DFT results

Calculations on neutral N on the Si site in β-Si3N4 [P63/m] (28-atom cell) with DFT-HSE06 yield a calculated gap between filled and empty levels of 0.000 eV.
Calculations on neutral Te on the S site (site 1 of 2) in rhombohedral ordered CdS0.5Te0.5 [R3m] (32-atom cell, from the pure elements) with PBE+D4 (remark: doubtful: it includes the strain energy of another functional's geometry) yield a formation energy of 0.80 eV.
With DFT-PBE, we obtain for the (11-20) surface of trigonal YLuO3 [P3m1] (3.6 Å film) a surface energy of 1.17 J/m2.
Calculations on a neutral Al interstitial in Pb2AlNbO6 [P4/mmm] (30-atom cell, from the pure elements) with SevenNet-l3i5+D3(BJ) (machine-learned potential) yield a formation energy of 1.54 eV.
With DFT-PBE, we obtain for Zr3SiC4 [P63mc] a formation energy of -0.31 eV/atom.
Calculations on the (010) surface of orthorhombic Ca2AgGe [Amm2] (3.9 Å film) with DFT-PBEsol yield a mean distance to the nearest neighbour of 2.775 Å, a distance between the film's outermost nuclei of 2.834 Å and a shortest distance between two atoms of 2.605 Å.
With DFT (LDA), we obtain for the (11-20) surface of HfTiC2 [R-3m] (4.7 Å film) a density of states within about 0.2 eV of the Fermi level of 0.463 states/eV per atom.
Calculations on neutral interstitial Si in monoclinic Co2Ni3Si10 [C2/m] (45-atom cell, from the pure elements) with DFT (LDA) (remark: doubtful: it includes the strain energy of another functional's geometry) yield a formation energy of 3.22 eV.
Experiment gives GaAs (F-43m) a volume of 22.59 Å³/atom (diffraction). With GFN1-xTB (tight binding), we obtain for zinc-blende GaAs [F-43m] a volume of 24.1 Å³/atom.
With DFT (LDA), we obtain for the (100) surface of monoclinic ScGaO3 [C2/m] (6.3 Å film) an ionization potential of 7.02 eV.
With r²SCAN+rVV10, we obtain for a freestanding sheet of orthorhombic PbSnS2 [Amm2] (2 layers) (remark: doubtful) an ionization potential of 3.44 eV.
Calculations on a neutral O vacancy (next to 2 Cu and 2 Sn) in CuSn3O4 [Pmm2] (32-atom cell) with DFT-PBE yield a density of states within about 0.4 eV of the Fermi level of 0.175 states/eV per atom.
Calculations on rhombohedral TiTaC2 [R-3m] with DFT-PBEsol yield a density of states within about 0.2 eV of the Fermi level of 0.294 states/eV per atom and a mean Fermi velocity of 6.827 10⁵ m/s.
Calculations on the (110) surface of zinc-blende CdTe [F-43m] (4.7 Å film) with PET-OMat-S+D3(BJ) (machine-learned potential) yield a surface energy of 0.32 J/m2.
Calculations on the (010) surface of Sn2STe [Cm] (6.4 Å film) with PET-OMat-S (machine-learned potential) yield a surface energy of 0.32 J/m2.
With DFT-PBEsol, we obtain for a Zn substitutional on Mn in tetragonal Mn2Al5 [P4/mbm] (12.5% Zn) a density of states within about 0.4 eV of the Fermi level of 0.502 states/eV per atom, a spin polarisation near the Fermi level of -14.18 %, a net spin moment of the cell of 12.18 μB and a largest spin moment on one atom of 2.018 μB.